Calculated properties

Measurements on ZnTe (F-43m) find a band gap of 2.26 eV. Calculations on cubic zinc telluride with GW (G₀W₀@PBE) yield a theoretical E_gap of 1.95 eV.

Calculations on In2Cd (space group No. 139) (in the Hg2Cd lattice) with PBE+D4 (remark: doubtful) yield an avg. Fermi velocity vF of 12.81 10⁵ m/s.

Experimentally, PbVO3 (P4mm) has a = 3.804, c = 4.677 Å (300 K, diffraction). Calculations on PbVO3 (space group No. 99) with DFT-r2SCAN yield a unit cell dimension a of 3.786 Å, a unit-cell edge length c of 4.767 Å, a density of 7.439 g/cm³, a ⟨dNN⟩ of 1.937 Å, a shortest Pb–neighbor distance in the first coordination shell of 2.403 Å and a first-shell Pb bond distance (max.) of 2.403 Å.

In the lab, Lu3Mn3Ga2Si (P-62m) shows a volume of 18.78 Å³/atom (diffraction). With DFT-PBEsol, we obtain for Lu3Mn3Ga2Si (space group No. 174) (magnetic ordering: ferromagnetic) a V/N of 17.2 Å3/atom.

With rev-vdW-DF2, we obtain for HfSnO4 (space group No. 65) a V/N of 12.6 Å3/atom.

Calculations on NiTa2 (space group No. 225) (uniaxial strain ε = +0.8% along [001]) with WC yield a density of states within about 0.2 eV of the Fermi energy of 1.218 states/eV per atom.

In experiments on FeNi (P4/mmm) at ambient pressure, the volume is 11.49 Å³/atom (diffraction). Calculations on L10 FeNi (under 1.5 GPa pressure) with EAM (force field) yield a V/N of 11.2 Å3/atom.

Calculations on Ga5AlSb6 (space group No. 156) (-1.5% (11-20) biaxial strain) with DFT-r2SCAN yield a theoretical E_gap of 0.49 eV.

With PET-OMat-S (machine-learned potential), we obtain for Hf3Ge3N8 (space group No. 146) a formation energy per atom of -0.72 eV per atom.

Measurements on unstrained Cs2LiIrC6N6 (Fm-3m) find a volume of 19.25 Å³/atom (diffraction). With DFT (LDA), we obtain for Cs2LiIrC6N6 (space group No. 225) (+2.4% (001) biaxial strain) a V/N of 18.6 Å3/atom.

In experiments on unstrained ScN (rock-salt, Fm-3m), the smallest direct gap is 2.1 eV. Calculations on layered hexagonal scandium nitride (-3% [0001] uniaxial strain, lateral dimensions fixed) with revPBE+D3(BJ)-ATM yield a theoretical Eg^dir of 1.161 eV.

Calculations on HfV3Si8 (space group No. 38) (uniaxial strain ε = +1.5% along [001]) with PET-OMat-S (machine-learned potential) yield an energy difference ΔE with respect to the unstrained lattice of 1.516 meV/atom and an applied uniaxial stress (σ > 0 for tension) of 2.271 GPa.

Calculations on Ba2AgSb (space group No. 225) with DFT-r2SCAN yield a wavenumber of the lowest-lying optical phonon at the Brillouin zone centre (negative if imaginary) of 58.20 cm-1.

Experiment gives NiSe (P63/mmc) a volume of 15.55 Å³/atom (diffraction). With DFT (LDA), we obtain for hexagonal nickel selenide a V/N of 14.3 Å3/atom.

Calculations on BaSrOS (space group No. 123) with MACE-MPA-0+D3(BJ) (machine-learned potential) (remark: without LO-TO splitting) yield a highest Γ-point phonon frequency of 228 cm-1.

With DFT-PBEsol, we obtain for Sb2S2Te (space group I41md) a ⟨dNN⟩ of 2.582 Å, a unit cell dimension a of 6.667 Å, a unit-cell edge length c of 13.16 Å and an average nearest-neighbor distance at the 4-coordinate Sb site of 2.745 Å.